First-principles data

- cubic Mo3Al2C (#213), Zr substituting for Mo (Zr(Mo)), 1 out of 12: DFT-PBEsol density of electronic states g(E) within roughly 0.4 eV on either side of the Fermi level 0.595 states/eV per atom
- trigonal Hf2ZrS2Se4 (#164): r2SCAN+D3(BJ) calculated width of the largest electronic gap close to EF 0.620 eV, calculated E_LUMO − E_HOMO 0.620 eV
- wurtzite magnesium telluride: DD-PBE0 calculated width of the largest electronic gap close to EF 3.726 eV, calculated E_LUMO − E_HOMO 3.726 eV; vs measured: band gap 3.49 eV (β, wurtzite, direct)
- rhombohedral TaIrCoAl (#160), Cd substituting for Al (Cd(Al)), 1 out of 8: DFT-PBEsol substitution energy 1.88 eV
- Y2SiSe (R-3m): DFT-r2SCAN lattice parameter a 4.110 Å, unit-cell parameter c 20.43 Å, crystallographic density Dx 4.747 g/cm^3, avg. NN distance rNN 2.892 Å, closest atom–atom distance 2.862 Å
- orthorhombic Sr2Au3Zn4Al (#21), Ag substituting for Au (Ag(Au)) (5-fold site), 1 out of 9: DFT-PBEsol density of electronic states g(E) within roughly 0.4 eV on either side of the Fermi level 0.441 states/eV per atom
- tetragonal V4WIr5 (101) (#123), 10.8 Å thin film: vdW-DF3-opt2 (remark: doubtful: it includes the strain energy of another functional's geometry) surface energy per unit area 3.17 J m⁻²
- trigonal LaIrSbO6 (11-20) (#149), 10.6 Å thin film: DFT-HSE06 electron affinity 5.17 eV
- hexagonal CoAl3 (0001) (#194), 7.5 Å thin film: DFT-PBEsol surface energy per unit area 1.74 J m⁻²
- trigonal Hf2Zr2TaSe10 (#164), neutral native Hf interstitial (Hf(i)), 45-atom simulation cell: SG4 density of electronic states g(E) within roughly 0.4 eV on either side of the Fermi level 0.351 states/eV per atom
- MgCu2Se2, (11-20) film, film thickness ~8 Å, plane indexed on the ordered lattice, Te replacing the outermost Se atoms: DFT-r2SCAN VBM depth below vacuum 4.55 eV
- Ba3Ga2, (110) film, slab thickness of about 12 Å: DFT-HSE06 calculated band-gap energy 0.00 eV
- cubic CuInAl4O8 (#216), neutral Cu-on-In antisite (Cu(In)), 56-atom simulation cell: SCAN+rVV10 (remark: doubtful) calculated width of the largest electronic gap close to EF 1.027 eV
- rhombohedral MgSnGe2O6 (#146), Bi substituting for Ge (Bi(Ge)) (site 2 of 2), 1 out of 8: HLE16 largest single-site spin moment (m_max) 0.103 μ_B
- hexagonal ZrOsAs (10-10) (#189), 22.7 Å thin film: r2SCAN+SOC density of electronic states g(E) within roughly 0.2 eV on either side of the Fermi level 0.483 states/eV per atom
- hexagonal Sr6ZnBi2 (10-10) (#189), 22.9 Å thin film: HSE12 (remark: doubtful) density of electronic states g(E) within roughly 0.2 eV on either side of the Fermi level 0.358 states/eV per atom
- ZrMnZn3Cu (R3m): PET-OMat-S (machine-learned potential) volume per atom 14.9 Å³ per atom
- rhombohedral IGZO (InGaZnO4) (#160), neutral interstitial N (N(i)), 28-atom simulation cell: TASK total magnetic moment per cell 1 μ_B, largest single-site spin moment (m_max) 0.574 μ_B
- MoZn3 (Pm-3m), (111) surface, 8.8 Å film: DFT-r2SCAN WF 4.52 eV
- kesterite Cu2ZnGeS4 (I-4): DD-r2SCANH calculated width of the largest electronic gap close to EF 1.887 eV, calculated E_LUMO − E_HOMO 1.887 eV; vs measured: band gap 2.11 eV (10 K, optical transmission)
- triclinic HfTi2VSi8 (#1), neutral Si monovacancy (v(Si)) (next to 2 Hf, 2 Si and 4 Ti), 36-atom simulation cell: DFT-r2SCAN density of electronic states g(E) within roughly 0.4 eV on either side of the Fermi level 0.322 states/eV per atom
- trigonal Ru4IrCo9 (#156): MACE-MPA-0 (machine-learned potential) G_Hill 118.0 GPa, VRH Young's modulus 302.7 GPa, single-crystal elastic constant C11 425.1 GPa, single-crystal elastic constant C12 163.3 GPa, single-crystal elastic constant C13 126.2 GPa, single-crystal elastic constant C33 412.1 GPa
- tetragonal ThRuSi3 (100) (#107), 8.4 Å thin film: DFT-r2SCAN density of electronic states g(E) within roughly 0.2 eV on either side of the Fermi level 0.499 states/eV per atom
- cubic dititanium carbide (Ti2C) (#227), La substituting for Ti (La(Ti)), 1 out of 32: DFT (LDA) density of electronic states g(E) within roughly 0.4 eV on either side of the Fermi level 0.578 states/eV per atom